formula  space group  case  theory  net spin moment [Bohr magnetons per atom]  expt.
Mn₂S₂TeSe  Pm, no. 6  1 + 1 superlattice  r2SCAN  1.0  -
stannite copper manganese tin sulfide  I4̄2m, no. 121  -  RPBE  0.6  saturation moment per atom 0.5875 μB (in a saturating field, 1.4 K, vibrating-sample magnetometry)
TiVO4  Cmmm  1 + 1 superlattice  LDA  0.2  -
MnS₂ (manganese disulphide)  -  ultrathin sheet, two layers, turned 180°, S over S  PBEsol  0.9  -